First-principles data

With HSE06, we obtain for ZrAu<sub>2</sub>Zn (No. 225) a calculated band gap of 0.00 eV.
With HSE06, we obtain for NbCr2C2 (R-3m) a calculated band gap of 0.00 eV.
Calculations on Zr<sub>2</sub>CB (No. 99) with SCAN yield a calculated band gap of 0.00 eV.
Calculations on 2-manganese tetraphosphide (biaxially strained by +2% in the (010) plane) with HSE06 yield a calculated band gap of 1.57 eV. In the lab, unstrained MnP4 (monoclinic 8-layer (8L), C2/c) shows a band gap of 0.28 eV (single crystal, thermal gap, twice the resistivity activation energy, resistivity vs temperature).
With HSE06, we obtain for Fr<sub>6</sub>H<sub>2</sub>BrCl<sub>3</sub> (No. 8) (biaxially strained by -3% in the (100) plane) a calculated band gap of 3.55 eV.
Calculations on La<sub>2</sub>Pd<sub>2</sub>PBiO<sub>2</sub> (No. 99) (under an applied pressure of 10 GPa) with HSE12s yield a calculated band gap of 0.00 eV.
With HSE06, we obtain for ordered In<sub>1.5</sub>Ga<sub>0.5</sub>S<sub>1.5</sub>Se<sub>1.5</sub> (No. 146) (biaxially strained by -2% in the (0001) plane) a calculated band gap of 0.38 eV.
Calculations on Sr2SnO4 (Cmce) (at 2.5 GPa) with SCAN+rVV10 yield a calculated band gap of 3.79 eV. As measured, Sr2SnO4 (Cmce) at ambient pressure has an optical gap of 4.6 eV (roughly, at an unstated temperature, by optical absorption).
With r2SCAN+D3(BJ), we obtain for ordered Ta<sub>1.5</sub>Nb<sub>0.5</sub>CSe<sub>2</sub> (No. 8) a calculated band gap of 0.00 eV.
With HSE06, we obtain for ordered Sr<sub>0.5</sub>Ca<sub>0.5</sub>AuGa (No. 164) (-1.5% uniaxial deformation along [1-100]) a calculated band gap of 0.00 eV.
With DSH, we obtain for Mg<sub>5</sub>ZnO<sub>6</sub> (No. 164) (under an applied pressure of 10 GPa) a calculated band gap of 7.55 eV.
Calculations on ordered Sn<sub>0.25</sub>Ge<sub>0.625</sub>Si<sub>0.125</sub> (No. 156) (+3% uniaxial deformation along [0001]) with HSE06 yield a calculated band gap of 0.00 eV.
With LC-ωPBE, we obtain for MgAl<sub>2</sub>Se<sub>4</sub> (No. 121) a calculated band gap of 7.88 eV.
Calculations on strontium stannate (No. 74) ([001], [100] shear strain component = +2.25%) with LDA yield a calculated band gap of 1.82 eV. Measurements on unstrained SrSnO3 (Pnma) find a band gap of 4.0 eV (approximate value).
Calculations on zinc blende mercury sulfide (+1% uniaxial deformation along [001], cell otherwise fixed) with HSEsol yield a calculated band gap of 0.31 eV. Measurements on HgS (F-43m) find an optical gap of 0.54 eV (film, absorption edge from transmission and reflection).
Calculations on ordered Zn<sub>0.25</sub>Cd<sub>0.25</sub>Hg<sub>0.5</sub>S (No. 82) with HSE06 yield a calculated band gap of 1.41 eV.
With optB88-vdW, we obtain for Zr<sub>2</sub>ZnAgIn<sub>2</sub> (No. 187) a calculated band gap of 0.00 eV.
With r2SCAN, we obtain for RbZnSb (No. 194) (lattice fixed to that of KZnSb) a calculated band gap of 1.08 eV.
With BEEF-vdW, we obtain for V2CAs2 (C2/m) a calculated band gap of 0.00 eV.
Calculations on SrAs<sub>2</sub>Se<sub>4</sub> (No. 1) with MS-PBEl yield a calculated band gap of 1.36 eV.
Calculations on ordered Ta<sub>0.5</sub>Nb<sub>0.5</sub>Cr<sub>2</sub> (No. 216) (lattice fixed to that of HfNbCr<sub>4</sub>) with MS-B86bl yield a calculated band gap of 0.00 eV.
Calculations on YScInN<sub>3</sub> (No. 44) with PBEsol yield a calculated band gap of 1.11 eV.
With PBE0, we obtain for AlBP<sub>2</sub> (No. 160) a calculated band gap of 2.01 eV.
With GLLB-SC, we obtain for CaSnF<sub>6</sub> (No. 149) (under an applied pressure of 16 GPa) a calculated band gap of 10.15 eV.
With HSE06, we obtain for V<sub>6</sub>Pd<sub>2</sub>CuAu (No. 38) (-3% uniaxial deformation along [001]) a calculated band gap of 0.00 eV.
With PBEsol, we obtain for ordered MoSi<sub>0.5</sub>Ge<sub>0.5</sub> (No. 38) a calculated band gap of 0.00 eV.
With TASK, we obtain for aluminum sulfide (No. 8) a calculated band gap of 3.07 eV. When Al2S3 (wurtzite) is measured, the band gap is 4.1 eV (298 K).
With r2SCAN+D3(BJ), we obtain for ordered AlClI<sub>1.5</sub>Br<sub>0.5</sub> (No. 1) a calculated band gap of 3.21 eV.
Calculations on SrCrF<sub>6</sub> (No. 166) with WC yield a calculated band gap of 0.00 eV.
With evGW0@r2SCAN, we obtain for CaY<sub>2</sub>SnO<sub>6</sub> (No. 146) (biaxially strained by +3% in the (10-10) plane) a calculated band gap of 5.55 eV.
With HISS, we obtain for AgLaYAl (No. 216) (lattice fixed to that of MgLaYAl) a calculated band gap of 0.00 eV.
With DD-r2SCANH, we obtain for RbAlCl6 (P1) a calculated band gap of 6.74 eV.